Calculated properties

compound & symmetry & case & functional & remark & theoretical E_gap [eV] & experiment \\
\hline
Hf6Co3NiSi6 & Cm & - & DFT (PBEsol) & - & 0.00 & - \\
Mg1 O2 Zn1 & R3m & - & HSE06@PBE & - & 3.46 & Mg0.5Zn0.5O (alloy): band gap = 4.5 eV (film) \\
Al3NSb2 & P3m1 & - & HSE06 hybrid DFT & - & 0.00 & - \\
F6 Rb1 Sb1 (11-20) surface & R-3 & film 3.9 angstroms in thickness & HSEsol & - & 7.98 & - \\
CoCuSi2 & - & (010) film, about 11 Å thick (on the ordered crystal's own axes), with Au for the outermost Cu & rev-vdW-DF2 & - & 0.00 & - \\
As1 Ca1 Hg1 & P-62m & - & PBE+D3 & - & 0.00 & - \\
As1 Li1 Mg1 (100) surface & P4/nmm & film 11.8 angstroms in thickness & HSE06 hybrid DFT & - & 0.24 & - \\
Ge3 La2 Pd4 Zn3 & P6/mmm & - & DFT (PBEsol) & - & 0.00 & - \\
Bi3 S2 Sb1 Te4 & Cm & - & BLYP & doubtful: the gap is so narrow that the bands may be crossed or inverted & 0.13 & - \\
Ba2 Ir1 O4 (001) surface & I4/mmm & film 6.5 angstroms in thickness & DFT-LDA & - & 0.00 & Ba2 Ir1 O4 (I4/mmm): band gap = 0.11 eV (film, 295 K, optical absorption edge) \\
S8 Sn1 Zr3 & P-3m1 & two-dimensional (2D) nanosheet, 3 monolayers & r2SCAN+rVV10 & - & 0.29 & - \\
scheelite ZrGeO4 (001) surface & - & film 10.5 angstroms in thickness & HSE06@PBE & - & 5.87 & - \\
zinc-blende GaP & F-43m & - & DFT-LDA & - & 1.35 & band gap = 2.24 eV (p-type) \\
Al1 In1 O6 Sc2 & R3 & - & HSEsol & - & 5.17 & - \\
alpha-NaAlO2 (11-20) surface & - & film 8.6 angstroms in thickness & HSE06 hybrid DFT & - & 4.52 & - \\
S2 Sn1 (110) surface & I-42d & film 10.8 angstroms in thickness & PBE+D3 & - & 1.54 & S2 Sn1 (P-3m1): band gap = 2.1 eV (n-type) \\
Na1 O3 Ta1 (11-20) surface & R3c & film 8.2 angstroms in thickness & r2SCAN meta-GGA & - & 3.40 & bulk Na1 O3 Ta1 (orthorhombic perovskite, Pnma): band gap = 4.0 eV \\
1T-SnSe2 & P-3m1 & sheet, 2 layers & HSEsol & - & 1.26 & SnSe2 (P-3m1): band gap = 1.0 eV (n-type) \\
Ge1 O8 Si2 Sn1 & Immm & - & DFT (PBEsol) & - & 2.09 & - \\
Cd1 S1 Te4 Zn4 & Imm2 & - & HSE06@PBE & - & 1.70 & - \\
O4 Si1 Zr1 (100) surface & I-4m2 & film 3.8 angstroms in thickness & HSE06@PBE & - & 5.50 & bulk O4 Si1 Zr1 (I41/amd): band gap = 7.1 eV (estimate from synchrotron-excited luminescence spectra) \\
InGaZnO4 & R3m & (11-20) surface, 6.6 Å film & r2SCAN+D3(BJ) & - & 2.13 & bulk InGaZnO4 (R-3m): band gap = 3.27 eV (powder, optical gap) \\
Cd1 Mg1 O6 Sn2 & Pmc21 & - & HSE06@PBE & - & 2.77 & - \\
3C-SiC (110) surface & F-43m & slab thickness 6.2 Å, H-passivated & PBE0@PBE & - & 4.10 & bulk SiC (F-43m): band gap = 2.42 eV (2 K) \\
La1 O4 Ta1 (010) surface & P2/c & film 5.7 angstroms in thickness & HSE06@PBE & - & 6.38 & - \\
α-AlF3 & R-3c & - & DFT (PBE) & - & 7.55 & band gap = 11.0 eV (approximate value) \\
Ga1 In1 Se2 & P3m1 & two-dimensional (2D) nanosheet, layer number N = 1 & r2SCAN meta-GGA & - & 2.02 & - \\
S1 Te1 Zn2 (11-20) surface & R3m & film 6.2 angstroms in thickness & DFT (PBE) & - & 1.88 & bulk ZnS0.5Te0.5 (alloy): band gap = 2.36 eV \\
Cd1 Mo1 O6 Te1 & P-421m & two-dimensional (2D) nanosheet, 2 monolayers & HSE06@PBE & - & 4.50 & bulk Cd1 Mo1 O6 Te1 (tetragonal, P-421m): band gap = 3.59 eV \\
Al1 In1 N2 (010) surface & Pmc21 & film 11.5 angstroms in thickness & HSE06@PBE & - & 2.13 & Al0.5In0.5N (alloy, wurtzite, P63mc): optical gap = 2.56 eV (film, sputtered on sapphire, degenerate n-type 10^20-10^21 cm-3, Burstein-Moss shifted) \\
Bi2 S1 Se1 Te1 & R3m & - & revPBE+D3(BJ) & - & 0.23 & - \\
S4 Se2 Sn2 Ti1 & C2/m & two-dimensional (2D) nanosheet, 2 monolayers & DFT-LDA & - & 0.00 & - \\